YVO4 (space group I4_1/amd, tetragonal), shear strain of +4.5% between the [001] and [100] directions by PBEsol (remark: without LO-TO splitting) -> highest phonon wavenumber at q = 0 (without LO–TO splitting) 905 1/cm [measured: unstrained YVO4 (I41/amd): highest zone-centre phonon 890 cm⁻¹ (spontaneous Raman)]
orthorhombic MgGeN2 (space group Pna21) by PBEsol (remark: without LO-TO splitting) -> highest phonon wavenumber at q = 0 (without LO–TO splitting) 772 1/cm